Computed values

At the r²SCAN+SOC level, Ba4GeP in P4/mmm (shear strain of +5.4% between the [110] and [001] directions) shows a computed Eg of 0.00 eV.

According to SCAN0, Pb2S3TeZn2 in R3m has a computed Eg of 1.16 eV.

At the HSE06 hybrid DFT level, Lu3MoO6 in R-3 (lattice parameters set to Y3MoO6 values) shows a computed Eg of 2.82 eV.

According to HSE06 hybrid DFT, Al3Ga2N5 in R3m has a computed Eg of 4.18 eV. When Al0.6Ga0.4N (alloy, wurtzite, P63mc) is measured, the band gap is 4.72 eV (film, 295 K, optical transmission).

At the DFT (PBEsol) level, Cu3Au-type Ir3V shows a computed Eg of 0.00 eV.

According to r2SCAN meta-GGA, In5Zn in Cmmm has a computed Eg of 0.00 eV.

According to HISS+SOC, LaPdSi in P-6m2 (+2.4% strain along the [1-100] axis, no transverse cell relaxation) has a computed Eg of 0.00 eV.

At the vdW-DF3-opt1 level, AgGa3Sc2 in Pmm2 (12 GPa) shows a computed Eg of 0.00 eV.